Lattice constant a: theory against experiment

half-Heusler ScNiBi (F-43m): calculated: GGA-PBEsol 6.167 Å; r²SCAN 6.21 Å; GGA-PBE 6.25 Å | experiment: 6.182 Å (powder XRD)
Mg23Gd6C (Fm-3m): calculated: PBE+U 14.29 Å | experiment: 14.32 Å (298 K, diffraction)
SmTl (Pm-3m): calculated: GGA-PBEsol 3.875 Å | experiment: 3.813 Å (CsCl type, 298 K); 3.83 Å (diffraction)
Ruddlesden-Popper Sr2MnO4: calculated: GGA-PBE 3.812 Å; DFT-LDA 3.706 Å; r²SCAN 3.787 Å | experiment: 3.79 Å (K2MgF4 type); 3.787 Å (β, K2NiF4 type)
SrSbSe2F (P4/nmm): calculated: PBE+D3(BJ) 4.076 Å; r²SCAN+D3(BJ) 4.077 Å | experiment: 4.193 Å (powder diffraction)
filled skutterudite LaRu4As12: calculated: r²SCAN 8.545 Å; GGA-PBEsol 8.499 Å | experiment: 8.508 Å (filled skutterudite)
H2P2ZrO6 (P-3): calculated: r²SCAN+D3(BJ) 5.428 Å | experiment: 5.418 Å (X-ray powder diffraction)
CeHg3 (P63/mmc): calculated: GGA-PBEsol 6.684 Å | experiment: 6.755 Å (Ni3Sn type); 6.76 Å (Mg3Cd type)
K3V5O14 (P31m): calculated: r²SCAN 8.645 Å | experiment: 8.697 Å (100 K, diffraction); 8.68 Å
Ti5Sn3 (P63/mcm): calculated: r²SCAN 8.04 Å; GGA-PBEsol 7.978 Å; GGA-PBE 8.077 Å | experiment: 8.047 Å (X-ray diffraction); 8.049 Å (Mn5Si3 type); 8.05 Å (D8_8)
Zr2Au (I4/mmm): calculated: DFT-LDA 3.246 Å; r²SCAN 3.296 Å; GGA-PBEsol 3.265 Å | experiment: 3.28 Å (C11b); 3.272 Å (diffraction)
cubic perovskite AgZnF3: calculated: r²SCAN 3.984 Å | experiment: 3.98 Å (cubic perovskite); 3.89 Å (diffraction); 3.972 Å (cubic perovskite)